When Nb3In (space group Pm-3n) (-2% biaxial strain in the (001) plane) is calculated with HSE06, the calculated energy band gap is 0.00 eV. When unstrained Nb3In (Pm-3n) is measured, the band gap is 0 eV (a metal, no gap).

When Ag$_{3}$InP$_{2}$O$_{8}$ (space group C2/m) (+3% biaxial strain parallel to (001)) is calculated with PBEsol, the volume per atom is 12.8 Å3/atom.

We ran MACE-MPA-0 (machine-learned potential) on AgCu$_{4}$NiSn$_{2}$ (space group Pmm2) (uniaxial [010] strain of -1%) and found that its strain energy is 0.344 meV per atom and its σ (uniaxial, tension positive) is -0.752 GPa.

When La4Ga3FeO12 (space group P-1) is calculated with r2SCAN, the G$_{H}$ is 87.37 GPa, the polycrystalline Young's modulus (Hill) is 225.3 GPa, the maximum atom-resolved spin moment is 4.027 μB, the Poisson's ratio (Hill) is 0.290, the longitudinal wave velocity of the polycrystalline aggregate is 6.471 km s⁻¹ and the speed of sound (shear waves, polycrystal) is 3.521 km s⁻¹.

When Co$_{2}$TaN$_{3}$ (space group C2/m) is calculated with HSE06, the calculated energy band gap is 0.00 eV.

We ran RS-DDH on BN (space group F-43m) and found that its calculated direct gap E$_{g}$,dir is 11.09 eV and its median photon energy of the optical transitions is 14.65 eV. In experiments on BN (hexagonal (layered), P63/mmc), the smallest direct gap is 6.42 eV (film, 300 K, photocurrent excitation spectroscopy).

We ran HSE06 on SrBa$_{4}$Se$_{4}$S (space group Immm) and found that its calculated energy band gap is 2.93 eV.

When Ta$_{4}$Co$_{3}$ (space group P6/mmm) is calculated with r2SCAN, the electronic DOS in a window of about ±0.2 eV centered on the Fermi energy is 0.916 states/eV per atom.

We ran r2SCAN on BaScPd$_{2}$Sb$_{2}$ (space group P$\bar{3}$m1) and found that its ΔE$_{f}$ is -1.09 eV/atom.

When Co$_{4}$AsP$_{3}$Se$_{4}$ (space group Cm) is calculated with r2SCAN, the calculated energy band gap is 0.00 eV.

We ran rVV10 on C$_{18}$H$_{4}$F$_{4}$N$_{4}$S$_{4}$ (space group P$\bar{1}$) (at p = 4.5 GPa) (remark: doubtful: the cell isn't fully relaxed) and found that its hole conductivity effective mass (directional harmonic mean) is 1.273 m₀.

We ran B3LYP on In$_{2}$Al$_{4}$As$_{5}$Sb (space group P3m1) and found that its calculated energy band gap is 1.58 eV.

We ran SevenNet-l3i5 (machine-learned potential) on ZrNi$_{2}$Sn (space group P6$_{3}$/mmc) and found that its ΔE$_{f}$ is -0.54 eV/atom.

We ran rev-vdW-DF2 on Ni$_{5}$AlSe$_{2}$ (space group I4/mmm) (+0.75% biaxial strain parallel to (001)) and found that its volume per atom is 14.6 Å3/atom.

We ran PET-OMat-S (machine-learned potential) on CrPd$_{2}$ (space group P2$_{1}$/m) (-1.2% biaxial strain parallel to (001)) and found that its strain energy is 2.433 meV per atom and its mean in-plane stress σ$_{∥}$ (positive = tensile) is -2.278 GPa.

We ran MS2 on Li2CdSiS2Se2 (space group Pm) (remark: doubtful: it includes the strain energy of another functional's geometry) and found that its ΔE vs. Fmm2 order is 1.097 meV per atom.

When Ta$_{2}$N (space group P$\bar{3}$1m) (-1.5% biaxial strain parallel to (0001)) is calculated with v2-sregTM, the electronic DOS in a window of about ±0.2 eV centered on the Fermi energy is 0.341 states/eV per atom.

When NdCuSn3 (space group I4mm) is calculated with rMS-RPBEl (remark: not the ground state), the volume per atom is 24.9 Å3/atom.

When AlNbCN (space group P$\bar{6}$m2) is calculated with PET-MAD-S 1.6 (machine-learned potential), the second-order elastic constant C$_{44}$ is 120.4 GPa, the Poisson's ratio (Hill) is 0.237, the longitudinal wave velocity of the polycrystalline aggregate is 8.556 km s⁻¹, the speed of sound (shear waves, polycrystal) is 5.025 km s⁻¹ and the θ$_{D}$ from elastic constants is 772.1 K.

When V$_{2}$B (space group I4/mcm) (at p = 20 GPa) is calculated with LDA, the volume per atom is 9.4 Å3/atom.

When Y$_{4}$V$_{3}$GaO$_{12}$ (space group P$\bar{1}$) (constrained to the Y$_{4}$Al$_{3}$GaO$_{12}$ lattice) is calculated with r2SCAN, the maximum atom-resolved spin moment is 1.805 μB.

We ran SCAN+rVV10 on Ga4AlAsP4 (space group Imm2) (+4.5% shear strain between [100] and [010]) and found that its calculated energy band gap is 1.44 eV.

We ran PET-MAD-S 1.6+D3(BJ) (machine-learned potential) on C$_{13}$H$_{16}$Ru (space group P2$_{1}$2$_{1}$2$_{1}$) (at p = 8 GPa) and found that its volume per atom is 6.4 Å3/atom. When C13H16Ru (P212121) at ambient pressure is measured, the volume is 8.90 Å³/atom (150 K, diffraction).

We ran PET-OMat-S (machine-learned potential) on SrAuP (space group I-4m2) and found that its volume per atom is 23.7 Å3/atom.

We ran PBEsol on PdCu2Sn4 (space group R-3m) and found that its volume per atom is 20.1 Å3/atom.

We ran MACE-MPA-0 (machine-learned potential) on LuTeSe2O (space group P4/nmm, #129) and found that its second-order elastic constant C$_{44}$ is 8.20 GPa, its Poisson's ratio (Hill) is 0.315, its longitudinal wave velocity of the polycrystalline aggregate is 3.104 km s⁻¹, its speed of sound (shear waves, polycrystal) is 1.614 km s⁻¹ and its θ$_{D}$ from elastic constants is 189.3 K.

We ran N12-SX on Sr$_{4}$Ca$_{2}$SnGeSe$_{8}$ (space group C2/m) and found that its calculated direct gap E$_{g}$,dir is 2.394 eV.

When C$_{6}$H$_{2}$B$_{2}$F$_{2}$Se$_{4}$ (space group P$\bar{1}$) is calculated with rVV10, the calculated direct gap E$_{g}$,dir is 2.739 eV.

When NbIr$_{2}$Al$_{5}$ (space group I4/mmm) (constrained to the NbNi$_{2}$Al$_{5}$ lattice) is calculated with HSE06, the second-order elastic constant C$_{33}$ is 338.5 GPa, the second-order elastic constant C$_{44}$ is 143.7 GPa, the Poisson's ratio (Hill) is 0.246, the longitudinal wave velocity of the polycrystalline aggregate is 6.715 km s⁻¹, the speed of sound (shear waves, polycrystal) is 3.895 km s⁻¹ and the θ$_{D}$ from elastic constants is 536.4 K.

When ScInAlN$_{3}$ (space group P3m1) (uniaxial [0001] strain of +1.2%) is calculated with HSE06, the calculated energy band gap is 1.93 eV.

We ran vdW-DF2 on Ba$_{2}$AgAuIn (space group Imm2) (uniaxial [010] strain of -1.2%) (remark: doubtful: it relaxed to a cell whose proportions differ from the given one's by over 8%) and found that its volume per atom is 35.7 Å3/atom.

When C$_{8}$H$_{20}$Cu$_{2}$I$_{2}$N$_{4}$S$_{4}$ (space group P$\bar{1}$) is calculated with rVV10, the calculated direct gap E$_{g}$,dir is 1.955 eV.